Simulation summary

| crystal | symmetry | theory | atomic volume [Å^3/atom] | measured |
|---|---|---|---|---|
| Cu2BeSiTe4 | Pc | r2SCAN+rVV10 | 24.7 | - |
| sulvanite Cu3VS4 | P-43m | r2SCAN meta-GGA | 19.4 | volume = 19.59 Å³/atom (diffraction) |
| orthorhombic GeS | Pnma | r2SCAN+D4 | 21.3 | volume = 20.48 Å³/atom (diffraction) |
| BaLa8 | C2/m | r2SCAN+rVV10 | 38.7 | - |
| K6Bi2O | C2/c | r2SCAN+rVV10 | 34.1 | - |
| SrBi4S7 | Cm | r2SCAN+rVV10 | 26.4 | - |
| Ti3Au4C2 | P-3m1 | r2SCAN meta-GGA | 14.4 | - |
| ScGa2 | Imma | r2SCAN meta-GGA | 17.7 | volume = 18.06 Å³/atom (diffraction) |
| Te3S2O15 | C2/c | r2SCAN+D4 | 11.9 | - |
| KTlGa2S4 | C2/c | r2SCAN+rVV10 | 24.5 | - |
| Li18BeZn5P3 | P31m | DFT (PBEsol) | 13.4 | - |
| HgBeF4 | I41/amd | r2SCAN meta-GGA | 12.6 | - |
| Sr2TiGeO6 | Fm-3m | HSE06 hybrid DFT | 11.3 | - |
| Hf2Al | P63/mmc | r2SCAN meta-GGA | 19.7 | - |
| Zn8Be8TiGe15N32 | P-4 | B3LYP | 10.5 | - |
| LuAc2AlO6 | R-3 | r2SCAN meta-GGA | 13.3 | - |
| BaHfZrOs3PdAl2 | Pmmn | DFT (PBEsol) | 19.3 | - |
| CuZnGeO4 | Imma | HSE06 hybrid DFT | 10.4 | - |
| BaAuI | Pnma | r2SCAN+rVV10 | 35.0 | - |
| RbHf4N5 | R3m | r2SCAN meta-GGA | 13.3 | - |
| lanthanum oxide | P63mc | r2SCAN meta-GGA | 16.7 | La2O3 (Ia-3): volume = 18.62 Å³/atom (diffraction) |
| Mo3O8 | P21/m | r2SCAN+U | 13.0 | - |
| Ni8O7 | P-3m1 | r2SCAN meta-GGA | 9.3 | - |
| Cd3ZnO4 | Pmn21 | r2SCAN meta-GGA | 12.8 | - |
| La2Be2O5 | C2/c | r2SCAN meta-GGA | 11.4 | - |
| Hf3CoCu3Si2 | P-62m | r2SCAN+rVV10 | 14.7 | - |
| K3PtO4 | I4/mmm | r2SCAN meta-GGA | 17.6 | - |
| Ca15Sn16TeO48 | P1 | B3LYP | 13.8 | - |
| Ti2VO5 | C2/c | r2SCAN+U | 10.7 | - |
| MgIn2SnSb4 | P-42m | r2SCAN+rVV10 | 34.5 | - |
| LiFeVO4 | Imma | r2SCAN+U | 10.3 | - |
| silicon | C2/m | r2SCAN meta-GGA | 20.1 | Si (Fd-3m): volume = 20.02 Å³/atom (diffraction) |